At the PBEsol level, PdCaF6 (R-3) (ε_biax = -1% in the (0001) plane) shows a cell volume per atom of 14.1 Å³/atom. In experiments on unstrained PdCaF6 (R-3), the volume is 14.18 Å³/atom (diffraction). According to HSE06@PBE, Y3SiN4Br (P-43m) (under +4.5% shear between [110] and [001]) has a computed band-gap energy of 2.93 eV. According to HSE06@PBE, a 2D sheet of ordered Hf0.5Zr0.5S2 has an electron affinity of 4.82 eV. At the r2SCAN+D3(BJ)-ATM level, beta-indium monoselenide shows a computed band-gap energy of 0.88 eV. When it is measured, the band gap is 1.34 eV (as the energy of the lowest free exciton, at 17 K, by optical absorption, on a single crystal). At the PBE level, L10 ZnPt (P4/mmm) (ε_biax = -3.6% in the (001) plane) (remark: without LO-TO splitting) shows a top zone-centre optical mode of 201 cm-1. According to PBE, ordered Ni2Ge0.25Si0.75 (Pm) (-3.6% strain along the [001] axis, no transverse cell relaxation) has a DOS near E_F (about ±0.4 eV) of 0.408 states/eV per atom, a ΔE vs. the undeformed cell of 15.76 meV per atom and a σ_uniaxial (tensile > 0) of -13.04 GPa. According to r2SCAN, cubic PZO (Pm-3m) (initial space group: Pm-3m) has a computed lowest direct bandgap of 2.869 eV. According to PBEsol, CuAlGeSe4 (I-4) (+2% biaxial strain in the (100) plane) has a c-axis length of 10.86 Å, a D_calc of 4.906 g/cm³, an average nearest-neighbor distance ⟨d_NN⟩ of 2.410 Å, a minimum first-shell distance around Ge of 2.404 Å, a maximum distance from Ge to its first-shell neighbors of 2.410 Å and a relative change in the (100) interplanar spacing of -1.999 %. Experiment gives unstrained CuAlGeSe4 (I-4) a = 5.565, c = 10.682 Å (295 K, powder X-ray diffraction). Experiment gives unstrained CuAlGeSe4 (tetragonal) a density of 4.75 g/cm³. According to r2SCAN+rVV10, PdBe5 (F-43m) (ε_biax = +1% in the (110) plane) has a DOS near E_F (about ±0.2 eV) of 0.146 states/eV per atom. At the PBE level, Al2NiPt (P2_1) (ε_biax = +1.6% in the (010) plane) shows a cell volume per atom of 14.0 Å³/atom. According to PBE0, AgBa2Sb (Fm-3m) has a computed band-gap energy of 0.96 eV. At the PBE level, AlB2-type holmium diboride (ε_biax = -1% in the (0001) plane) shows an average Fermi velocity of 2.581 10⁵ m/s, a maximum local spin moment of 3.774 μB, a ΔE vs. the undeformed cell of 2.796 meV per atom and an avg. in-plane stress (+ = tension) of -3.731 GPa. According to r2SCAN, HfAl2SrO6 (P4/mmm) (at 6 gigapascals) has an average electron effective mass of 0.60 mₑ. At the PBE level, Ga2SrLi2 (I4/mmm) (biaxially strained by +3% in the (001) plane, cell otherwise fixed) (remark: without LO-TO splitting) shows a top zone-centre optical mode of 309 cm-1. According to PBE+D3, AlGa2P3 (P6_3mc) has a computed band-gap energy of 1.46 eV. At the HSE06@PBE level, Sb2SiO5 (Cmc2_1) shows a computed band-gap energy of 3.70 eV. At the MACE-MPA-0 (machine-learned potential) level, RuNiCo (P3m1) shows a bulk modulus K of 228 GPa. According to PBEsol, ordered In0.25Al0.75As (Pm) (at 0.5 gigapascals) (remark: doubtful) has an average electron effective mass of 0.10 mₑ. According to rev-vdW-DF2, VMoS4 (P-6m2) (ε_biax = +1.5% in the (0001) plane) has a magnetic moment of 0.13 μB per atom. At the r2SCAN level, RuSnBa2O6 (P4/mmm) shows a computed band-gap energy of 0.00 eV. At the PET-OMat-S (machine-learned potential) level, NiCo4V3Si4 (Pm) shows a cell volume per atom of 11.9 Å³/atom. At the r2SCAN level, a 2D sheet of WSTe (remark: doubtful) shows a VBM depth below vacuum of 4.41 eV. At the vdW-DF level, beta-silicon nitride (initially P63/m) shows a Voigt–Reuss–Hill shear modulus of 121.7 GPa, an E_VRH of 308.4 GPa, an elastic tensor component C11 of 387.5 GPa, an elastic tensor component C12 of 170.0 GPa and an elastic tensor component C13 of 89.90 GPa. Experimentally, it has a shear modulus of 121 GPa (ceramic, hot-pressed NC-132, with sintering additive, uncorroded), a Young's modulus of 304 GPa (β, ceramic, sintered), a C11 of 433 GPa (single crystal, Brillouin scattering), a C12 of 195 GPa (β, single crystal) and a C13 of 127 GPa (single crystal, Brillouin scattering). According to HSE06, ordered Mg0.5Cd0.25Zn0.25O (P3m1) (ordered P3m1 structure with 30% unlike-atom pairs) (remark: doubtful: it includes the strain energy of another functional's geometry) has a configurational energy relative to the ordered P3m1 structure containing 20% unlike pairs of 3.088 meV per atom. At the GLLB-SC level, ordered Mg0.25Cd0.5Hg0.25S (P3m1) shows a computed lowest direct bandgap of 1.859 eV. At the MACE-MPA-0+D3(BJ) (machine-learned potential) level, Ga3AlO6 (Cm) (-0.5% biaxial strain in the (010) plane) shows a cell volume per atom of 10.3 Å³/atom. At the r2SCAN+rVV10 level, FeTa2Sc (P4/mmm) shows a DOS near E_F (about ±0.2 eV) of 0.734 states/eV per atom, an average Fermi velocity of 3.726 10⁵ m/s, a spin polarisation near the Fermi level of -4.80 % and a maximum local spin moment of 1.472 μB. According to PBE+D3(BJ), 3R-tungsten disulphide has a cell volume per atom of 17.4 Å³/atom. As measured, it has a volume of 17.74 Å³/atom (diffraction). At the GFN1-xTB (tight binding) level, AlGa2PAs2 (P3m1) shows a cell volume per atom of 22.8 Å³/atom. At the PBEsol level, ordered Ga0.6Al0.4As0.4Sb0.6 (Imm2) shows a lattice constant a of 4.207 Å, a lattice parameter b of 21.01 Å, a c-axis length of 5.938 Å, a D_calc of 4.924 g/cm³ and an average nearest-neighbor distance ⟨d_NN⟩ of 2.522 Å. According to GW (G0W0@PBE), ordered WS1.25Se0.75 (Pm) (ε_biax = -0.5% in the (001) plane) has a computed band-gap energy of 1.22 eV. According to r2SCAN+rVV10, ScB5N6 (P-6m2) has a DOS near E_F (about ±0.4 eV) of 0.121 states/eV per atom.